Simulation summary

Crystal & Symmetry & Case & Method & Result & experiment \\
\hline
Hf2V3Pt & R-3m & - & r2SCAN & volume 16.3 Å³/atom & - \\
orthorhombic BaO$_{3}$ & Aea2 & - & HSE06 & volume 17.0 Å³/atom & - \\
TiAl2 & Cmmm & -2% biaxial strain in the (100) plane & MS-B86bl & volume 15.5 Å³/atom & unstrained TiAl2 (Cmmm): volume = 16.09 Å³/atom (diffraction) \\
tetragonal YAgZnAl$_{2}$ & I4mm & on the lattice of YCuZnAl2 & PBEsol & theoretical band gap 0.00 eV & - \\